First-principles data

Q: What does WC give for tetragonal PbTiO3 (P4mm) (-1% biaxial strain in the (001) plane)?
A: The calculated min. direct gap is 2.552 eV.

Task: estimate the LDA result for Pb3GeTe4 (P4/mmm).
Answer: formation enthalpy -0.26 eV atom⁻¹

Task: estimate the rev-vdW-DF2 result for CdGe2SnTe5 (P3m1) (cell parameters taken from ZnGe2SnTe5).
Answer: avg. NN distance r_NN 2.926 Å and average of the 3 shortest interatomic distances from the Cd site 2.876 Å

Task: estimate the PBE result for Si2GeO6 (C2) ((001)-plane biaxial strain: -1.5%).
Answer: maximum first-shell bond length around silicon 1.637 Å and perpendicular strain ε_⊥ along the (001) normal 0.579 %

Task: estimate the r²SCAN result for a 2D form of Sb2SeTe2 (uniaxial Δa/a_0 = +3%, with a the shortest lattice vector).
Answer: ionization energy 5.20 eV

Task: estimate the PBE+D3(BJ) result for Sn2S2SeTe (P3m1) (+2% biaxial strain in (0001), no Poisson relaxation).
Answer: DOS near E_F (about ±0.2 eV) 0.231 states/eV per atom, strain-induced change in total energy 7.046 meV atom⁻¹ and ⟨σ_∥⟩ (tension positive) 2.276 GPa

Q: What does TPSS give for Nb (Fm-3m)?
A: The ⟨v_F⟩ is 4.936 10⁵ m/s.

Task: estimate the PET-OMat-S (machine-learned potential) result for Ba2ZrTiO6 (Fm-3m) (remark: without LO-TO splitting).
Answer: highest optical phonon frequency at Γ 744 1/cm

Q: What does PBEsol give for PtAuRuAl (Pmmm) (at a pressure of 9 GPa)?
A: The V/N is 14.2 Å³ per atom.

Task: estimate the BLYP result for PtPdSi (F-43m) ((001)-plane biaxial strain: +1.5%) (remark: doubtful).
Answer: strain-induced change in total energy 1.643 meV atom⁻¹

Task: estimate the optB88-vdW result for MoReS2Se2 (P-6m2).
Answer: DOS near E_F (about ±0.2 eV) 0.484 states/eV per atom

Task: estimate the PBEsol result for ScZrCu2 (Pm).
Answer: formation enthalpy -0.19 eV atom⁻¹

Task: estimate the PET-OMAD-S+D3(BJ) (machine-learned potential) result for rutile TiO2 (P42/mnm).
Answer: V/N 10.2 Å³ per atom
In experiments on it, the volume is 10.38 Å³/atom (diffraction).

Q: What does LDA give for LiCuSi2 (Cmcm)?
A: The formation enthalpy is -0.09 eV atom⁻¹.

Q: What does PBEsol give for Pb2ZrTiO6 (P4mm) ((001)-plane biaxial strain: -0.8%)?
A: The perpendicular strain ε_⊥ along the (001) normal is 1.457 %.

Q: What does MACE-MPA-0 (machine-learned potential) give for tetragonal LLTO (LaLiTi2O6)?
A: The minimum optical phonon frequency ω_min at the Γ point (imaginary modes negative) is -231.1 1/cm.